When bulk InSb (zincblende, F-43m) is measured, the band gap is 0.18 eV (298 K). the (110) indium monoantimonide-I surface (7.0 Å slab) was studied in DFT (r2SCAN), where its computed VBM–CBM gap equals 0.51 eV.
Within HSE06@PBE, the (100) Ga2AlAs2Sb surface (space group I-4m2) (4.2 Å slab) is found to have a computed VBM–CBM gap of 1.63 eV.
In experiments on TiO2 (Pbcn), the band gap is 3.18 eV (powder, nanostructure, valence-loss EELS and UV-VIS diffuse reflectance). the (010) α-PbO2-type titanium(IV) oxide surface (5.6 Å slab) was studied in SCAN, where its computed VBM–CBM gap equals 3.04 eV.
Within DFT-PBEsol, the (11-20) VGe2Sb surface (space group R3m) (3.6 Å slab) is found to have a computed VBM–CBM gap of 0.29 eV.
Within DFT-PBE, a 2D form of 2H-tantalum disulphide (space group P63/mmc) (1 monolayer) is found to have a computed VBM–CBM gap of 0.00 eV.
Within HSE06+D4, the (11-20) Hg2ZnS2Se surface (space group P3m1) (8.3 Å slab) is found to have a computed VBM–CBM gap of 1.78 eV.
α-caesium lead bromide was studied in PBEsol+D3(BJ), where its computed VBM–CBM gap equals 1.69 eV.
AlIn2GaO6 (space group R3) was studied in DFT (r2SCAN), where its computed VBM–CBM gap equals 2.78 eV.
Within DFT-PBE, a (10-10)-oriented slab of AuSn (~12 Å thick, outermost Sn replaced by Pd) is found to have a computed VBM–CBM gap of 0.00 eV.
PdNi (space group Pmmn) was studied in vdW-DF-cx, where its computed VBM–CBM gap equals 0.00 eV.
the (010) GeSi2N4 surface (space group P21/m) (7.4 Å slab) was studied in DFT (r2SCAN), where its computed VBM–CBM gap equals 1.40 eV.
Experimentally, bulk Zr2Ga (C16, I4/mcm) has a band gap of 0 eV (a metal, no gap). the (101) Zr2Ga surface (space group I4/mcm) (8.4 Å slab) was studied in DFT-PBEsol, where its computed VBM–CBM gap equals 0.00 eV.